{"compound": "Co3In2O8", "space_group": "C2/m", "method": "DFT-PBEsol", "longitudinal speed of sound in a polycrystal [km/s]": 6.561, "transverse speed of sound in a polycrystal [km/s]": 3.242, "elastic Debye temperature [K]": 497.0}
{"compound": "FeCo", "space_group": "Pmma", "method": "MEAM (force field)", "volume [Å³ per atom]": 12, "measured": "FeCo (Pm-3m): volume 11.66 Å³/atom (diffraction)"}
{"compound": "bismuth telluride (Bi2Te3)", "space_group": "R3m", "system": "atomically thin sheet, 1-layer", "method": "HLE17", "mean electron mass [electron masses]": 0.13}
{"compound": "Te3As4", "space_group": "R-3m", "system": "neutral vacancy on the Te sublattice (VTe) (6-fold site), supercell of 49 atoms", "method": "rVV10", "density of states within about 0.4 eV of the Fermi level [states/eV per atom]": 0.349}
{"compound": "ordered SnS0.8Se1.2", "space_group": "P3m1", "system": "neutral vacancy on the S sublattice (VS) (site 4 of 4), pure-element reservoirs, 45-atom supercell", "method": "r²SCAN+rVV10", "defect formation energy [eV]": 1.7}
{"compound": "palladium silicide (Pd2Si)", "space_group": "P31m", "system": "Sn atom occupying a Si lattice site (SnSi) (site 2 of 2), substitution level 1/9", "method": "DFT-PBEsol", "substitution energy [eV]": 0.6}
{"compound": "CoSn2", "space_group": "I4/mcm", "system": "Zr substituting for Co, 1 in 8", "method": "MACE-MPA-0 (machine-learned potential)", "substitution energy [eV]": -0.1}
{"compound": "TaWN", "space_group": "P4/nmm", "system": "Sb atom occupying a Ta lattice site (SbTa), substitution level 1/8", "method": "r²SCAN+SOC", "density of states within about 0.4 eV of the Fermi level [states/eV per atom]": 0.253}
{"compound": "Li3Tl", "space_group": "Fm-3m", "system": "neutral vacancy on the Li sublattice (VLi) (next to 8 Li), supercell of 32 atoms", "method": "DFT-PBEsol", "density of states within about 0.4 eV of the Fermi level [states/eV per atom]": 0.386}
{"compound": "ordered Pd4Te0.5S0.5", "space_group": "P-4", "method": "DFT-HSE06", "density of states within about 0.4 eV of the Fermi level [states/eV per atom]": 0.357, "highest zone-centre vibration of the computed cell [cm⁻¹]": 265.9, "energy of mixing from Pd4S and Pd4Te in the P-421c structure [meV/atom]": 4.901}
{"compound": "SrIr2Si2", "space_group": "P4/nmm", "method": "MACE-MPA-0 (machine-learned potential)", "remark": "without LO-TO splitting", "top optical phonon [cm⁻¹]": 329}
{"compound": "ordered Ge0.75Si0.25", "space_group": "Pmm2", "system": "(010) surface, 13.0-Å-thick slab passivated with hydrogen", "method": "DFT-HSE06", "ionization potential [eV]": 4.6}
{"compound": "BaSrAg2P2", "space_group": "P-3m1", "system": "Ge substituting for P, 1 in 8", "method": "DFT-PBEsol", "remark": "doubtful", "net spin moment of the cell [μB]": 0.389, "largest spin moment on one atom [μB]": 0.058}
{"compound": "δ-AuSn", "space_group": "P63/mmc", "system": "Pd substituting for Au, 1 in 16", "method": "SG4", "remark": "doubtful: it includes the strain energy of another functional's geometry", "substitution energy [eV]": -0.7}
{"compound": "NbMoS3Se", "space_group": "Cm", "system": "atomically thin sheet, 1-layer", "method": "DFT (LDA)", "net moment [μB per atom]": 0.0}
{"compound": "ordered PbSe0.5Te0.5", "space_group": "Pmmn", "system": "(100) surface, 13.3 Å slab", "method": "DFT-HSE06", "remark": "doubtful", "surface energy [J/m²]": 0.2}
{"compound": "ZrNb4Mn5", "space_group": "P4/mmm", "system": "(110) surface, 6.5 Å film", "method": "MACE-MPA-0 (machine-learned potential)", "surface energy [J/m²]": 1.9}
{"compound": "InGa5PAs5", "space_group": "P1", "method": "SevenNet-0 (machine-learned potential)", "volume [Å³ per atom]": 24}
{"compound": "CdSiSb2", "space_group": "I-42d", "system": "(110) surface, 6.7 Å slab", "method": "DFT-r2SCAN", "surface energy [J/m²]": 0.5}
{"compound": "Ti4Co", "space_group": "I4/m", "method": "MACE-MPA-0 (machine-learned potential)", "shear modulus (Hill average) [GPa]": 28.55, "Young's modulus (Hill average) [GPa]": 79.43, "elastic constant C11 [GPa]": 172.4, "elastic constant C12 [GPa]": 92.68, "elastic constant C13 [GPa]": 90.19, "elastic constant C33 [GPa]": 207.4}
{"compound": "Pd5AuCu2", "space_group": "I4/mmm", "system": "neutral vacancy on the Au sublattice (VAu), pure-element reservoirs, 32-atom supercell", "method": "PET-OMat-S (machine-learned potential)", "defect formation energy [eV]": 1.4}
{"compound": "V4Au2CN", "space_group": "P-3m1", "system": "(10-10) surface, 12.6 Å slab", "method": "DFT-r2SCAN", "mean distance to the nearest neighbour [Å]": 2.159, "distance between the film's outermost nuclei [Å]": 11.77, "shortest distance between two atoms [Å]": 1.879}
{"compound": "WAu2", "space_group": "Cmcm", "method": "DFT-r2SCAN", "density of states within about 0.4 eV of the Fermi level [states/eV per atom]": 0.696}
{"compound": "PbSnS2", "space_group": "R3m", "system": "Ga atom occupying a Sn lattice site (GaSn), substitution level 1/7", "method": "MS-B86bl", "remark": "doubtful: it includes the strain energy of another functional's geometry", "substitution energy [eV]": 0.6}
{"compound": "holmium orthovanadate (HoVO4)", "space_group": "I4_1/amd", "system": "(110) surface, 10.0 Å slab", "method": "DFT-PBEsol", "surface energy [J/m²]": 0.6}
{"compound": "YPdGe2", "space_group": "Cmcm", "system": "(001) surface, 4.3 Å slab", "method": "DFT-r2SCAN", "work function [eV]": 4.3}
{"compound": "TaCo2", "space_group": "Fd-3m", "system": "Li substituting for Ta, 1 in 8", "method": "DFT-PBEsol", "lattice constant a [Å]": 6.617, "mean distance from the doped site to its 16 nearest neighbours [Å]": 2.755, "change in volume per atom [%]": -1.209}
{"compound": "GeAsSe", "space_group": "C2/m", "method": "optB86b-vdW", "hole mass (harmonic mean over directions) [m_e]": 0.396}
{"compound": "Mo6PtGa", "space_group": "Pm-3", "method": "HISS", "remark": "doubtful: the average over energy may be far from the value at the Fermi level itself, and can even change the other way", "density of states within about 0.4 eV of the Fermi level [states/eV per atom]": 0.470}
{"compound": "tantalum disilicide (TaSi2)", "space_group": "P3_212", "system": "Lu atom occupying a Ta lattice site (LuTa), substitution level 1/9", "method": "MACE-MPA-0 (machine-learned potential)", "substitution energy [eV]": 1.4}
{"compound": "NaCl-type scandium monoselenide", "system": "Mo atom occupying a Sc lattice site (MoSc), substitution level 1/16", "method": "r²SCAN-L", "density of states within about 0.4 eV of the Fermi level [states/eV per atom]": 0.645}
{"compound": "W2V2S5Te3", "space_group": "P3m1", "system": "Sb substituting for W (next to 6 Te), 1 in 6", "method": "r²SCAN+D3(BJ)", "density of states within about 0.4 eV of the Fermi level [states/eV per atom]": 0.386, "spin polarisation near the Fermi level [%]": -5.91, "net spin moment of the cell [μB]": 5.848, "largest spin moment on one atom [μB]": 1.110}